Calculated properties

Crystal & Space group & Theory & Result & measured \\
\hline
Er$_{2}$Zn(SO$_{4}$)$_{2}$(TeO$_{3}$)$_{2}$ & P$\bar{1}$ & r²SCAN shifted to the HSE06 gap & principal index of refraction at λ = 589 nm with vibration direction 30° from c 1.79; refractive index at 589 nm for light polarized at 53° to b 1.85; refractive index n at 19° from [100] (λ = 589 nm) 1.88 & - \\
Ca$_{2}$CrZrO$_{6}$ & P2$_{1}$/c & r²SCAN+U shifted to the HSE06 gap & n$_{b}$(589 nm) 2.28; refractive index n at 8° from [100] (λ = 589 nm) 2.36; refractive index at 589 nm for light polarized nearly perpendicular to the ab plane 2.48 & - \\
SnGeTe$_{2}$ & R$\bar{3}$m & r²SCAN+rVV10 shifted to the HSE06 gap & ordinary refractive index at 589 nm 3.39; refractive index along the c axis at 589 nm 3.34 & - \\
Ca$_{2}$TiWO$_{6}$ & P2$_{1}$/c & r²SCAN+U shifted to the HSE06 gap & refractive index at 589 nm for light polarized at 25° to b 0.82; refractive index n at 26° from [100] (λ = 589 nm) 0.98; refractive index n for 589 nm light polarised normal to (001) 1.63 & - \\
VKRb$_{2}$I$_{6}$ & R$\bar{3}$ & r²SCAN+U+rVV10 shifted to the HSE06 gap & ordinary refractive index at 589 nm 2.15; refractive index along the c axis at 589 nm 2.49 & - \\
BaCaFeSe$_{3}$ & Cmcm & r²SCAN+rVV10 shifted to the HSE06 gap & refractive index n$_{a}$ at 589 nm 2.47; n$_{b}$(589 nm) 2.52; refractive index along the c axis at 589 nm 2.40 & - \\
Na$_{2}$Cu$_{2}$Si$_{4}$O$_{11}$ & P$\bar{1}$ & r²SCAN shifted to the HSE06 gap & principal index of refraction at λ = 589 nm with vibration direction 41° from c 1.50; refractive index n at 32° from [100] (λ = 589 nm) 1.58; refractive index at 589 nm for light polarized at 19° to b 1.58 & - \\
TlCaTeBr & R3m & r²SCAN+rVV10 shifted to the HSE06 gap & ordinary refractive index at 589 nm 2.61; refractive index along the c axis at 589 nm 2.63 & - \\
Li$_{2}$BiS$_{3}$ & P$\bar{1}$ & r²SCAN shifted to the HSE06 gap & refractive index at 589 nm for light polarized at 36° to b 2.70; principal index of refraction at λ = 589 nm with vibration direction 19° from c 3.00; refractive index n at 35° from [100] (λ = 589 nm) 3.15 & - \\
LiSnAsF$_{6}$ & P3 & r²SCAN+rVV10 shifted to the HSE06 gap & ordinary refractive index at 589 nm 1.68; refractive index along the c axis at 589 nm 1.61 & - \\
Fr$_{3}$K(SeO$_{3}$)$_{2}$ & P$\bar{3}$m1 & r²SCAN shifted to the HSE06 gap & ordinary refractive index at 589 nm 1.75; refractive index along the c axis at 589 nm 1.68 & - \\
HgCd$_{2}$S$_{3}$ & Cc & r²SCAN+rVV10 shifted to the HSE06 gap & n$_{b}$(589 nm) 2.65; refractive index n at 6° from [100] (λ = 589 nm) 2.65; refractive index at 589 nm for light polarized nearly perpendicular to the ab plane 2.66 & - \\
NaMg$_{2}$NpO$_{6}$ & R3 & r²SCAN shifted to the HSE06 gap+SOC & ordinary refractive index at 589 nm 2.11; refractive index along the c axis at 589 nm 2.06 & - \\
Na$_{2}$Pb(BO$_{3}$)$_{2}$ & R$\bar{3}$ & r²SCAN shifted to the HSE06 gap & ordinary refractive index at 589 nm 1.91; refractive index along the c axis at 589 nm 1.79 & - \\
dibarium trisilicate & P2$_{1}$/c & r²SCAN shifted to the HSE06 gap & n$_{b}$(589 nm) 1.63; refractive index (589 nm, nearly ⊥ bc plane) 1.63; principal index of refraction at λ = 589 nm with vibration direction 3° from c 1.65 & refractive index 1.645 (powder, at 589 nm, greatest principal value, immersion) \\
Sr$_{2}$ErPaBi$_{4}$ & P2/m & r²SCAN+rVV10 shifted to the HSE06 gap & refractive index (589 nm, nearly ⊥ bc plane) 3.25; n$_{b}$(589 nm) 3.93; principal index of refraction at λ = 589 nm with vibration direction 6° from c 3.47 & - \\
C$_{26}$H$_{10}$F$_{2}$N$_{4}$Se$_{2}$ & P$\bar{1}$ & r²SCAN+rVV10 shifted to the HSE06 gap & principal index of refraction at λ = 589 nm with vibration direction 47° from c 1.36; refractive index n at 21° from [100] (λ = 589 nm) 1.19; refractive index at 589 nm for light polarized at 36° to b 2.23 & - \\
CaPrO(BO3) & Pnma & r²SCAN shifted to the HSE06 gap & refractive index n$_{a}$ at 589 nm 1.78; n$_{b}$(589 nm) 1.77; refractive index along the c axis at 589 nm 1.80 & - \\
C16H15N & P21 & r²SCAN+rVV10 shifted to the HSE06 gap & n$_{b}$(589 nm) 1.63; refractive index n at 3° from [100] (λ = 589 nm) 1.90; refractive index at 589 nm for light polarized nearly perpendicular to the ab plane 2.28 & - \\
Na$_{4}$Ce$_{3}$NdS$_{8}$ & R$\bar{3}$m & r²SCAN shifted to the HSE06 gap & ordinary refractive index at 589 nm 2.18; refractive index along the c axis at 589 nm 2.05 & - \\
LiAuS & Fddd & r²SCAN shifted to the HSE06 gap & refractive index n$_{a}$ at 589 nm 2.77; n$_{b}$(589 nm) 2.81; refractive index along the c axis at 589 nm 2.68 & - \\
Rb$_{2}$PbTeS & P2$_{1}$/m & r²SCAN+rVV10 shifted to the HSE06 gap & refractive index n at 25° from [100] (λ = 589 nm) 2.38; principal index of refraction at λ = 589 nm with vibration direction 39° from c 2.71; n$_{b}$(589 nm) 3.44 & - \\
Rb$_{3}$KSb$_{2}$O$_{5}$ & Cm & r²SCAN shifted to the HSE06 gap & refractive index n at 19° from [100] (λ = 589 nm) 1.76; n$_{b}$(589 nm) 1.84; principal index of refraction at λ = 589 nm with vibration direction 26° from c 1.84 & - \\
AlCr$_{2}$VS$_{6}$ & R3 & r²SCAN shifted to the HSE06 gap & ordinary refractive index at 589 nm 3.24; refractive index along the c axis at 589 nm 3.60 & - \\
TlMoOI4 & C2 & r²SCAN+U+rVV10 shifted to the HSE06 gap & refractive index n at 8° from [100] (λ = 589 nm) 2.89; refractive index at 589 nm for light polarized nearly perpendicular to the ab plane 3.08; n$_{b}$(589 nm) 3.35 & - \\
EuCm$_{3}$V$_{4}$O$_{16}$ & C222 & r²SCAN shifted to the HSE06 gap & refractive index n$_{a}$ at 589 nm 2.14; n$_{b}$(589 nm) 1.99; refractive index along the c axis at 589 nm 2.00 & - \\
AgRhS$_{2}$ & P6$_{3}$/mmc & r²SCAN shifted to the HSE06 gap & ordinary refractive index at 589 nm 3.88; refractive index along the c axis at 589 nm 4.67 & - \\
2D layered perovskite cesium antimony iodide & - & r²SCAN+rVV10 shifted to the HSE06 gap & ordinary refractive index at 589 nm 3.27; refractive index along the c axis at 589 nm 3.19 & - \\
C13H17NO4 & P-1 & r²SCAN+rVV10 shifted to the HSE06 gap & refractive index at 589 nm for light polarized at 39° to b 1.56; refractive index n at 52° from [100] (λ = 589 nm) 1.72; principal index of refraction at λ = 589 nm with vibration direction 44° from c 1.75 & - \\
K$_{3}$ReO$_{4}$ & I$\bar{4}$2m & r²SCAN shifted to the HSE06 gap & ordinary refractive index at 589 nm 1.93; refractive index along the c axis at 589 nm 1.80 & - \\
C$_{15}$H$_{13}$N$_{3}$O$_{2}$ & P$\bar{1}$ & r²SCAN+rVV10 shifted to the HSE06 gap & refractive index n at 5° from [100] (λ = 589 nm) 1.62; principal index of refraction at λ = 589 nm with vibration direction 27° from c 1.92; refractive index at 589 nm for light polarized at 12° to b 2.00 & - \\
K$_{2}$LaPuS$_{4}$ & P2/m & r²SCAN+rVV10 shifted to the HSE06 gap & refractive index at 589 nm for light polarized nearly perpendicular to the ab plane 2.08; refractive index n at 3° from [100] (λ = 589 nm) 2.28; n$_{b}$(589 nm) 2.32 & - \\